First-principles data

Crystal, Symmetry, System, Theory, Remark, Calculated min. direct gap [eV], expt.
NaBH3, P-1, "(010) surface, 12.7 Å film", HISS, -, 5.790, -
(100) LaBS3 surface, No. 11, 15.1 Å slab, HSE06, -, 2.594, "bulk LaBS3 (Pna21): band gap = 2.9 eV (powder, diffuse reflectance)"
(100) In4AlP2Sb3 surface, No. 5, 4.9 Å slab, PBEsol+D3, doubtful: the gap is so narrow that the bands may be crossed or inverted, 0.056, -
Hf2SSe3, No. 11, "ultrathin sheet, 1 ML", TASK, -, 1.653, "bulk Hf2SSe3 (alloy, P-3m1): band gap = 1.35 eV (300 K, optical absorption edge)"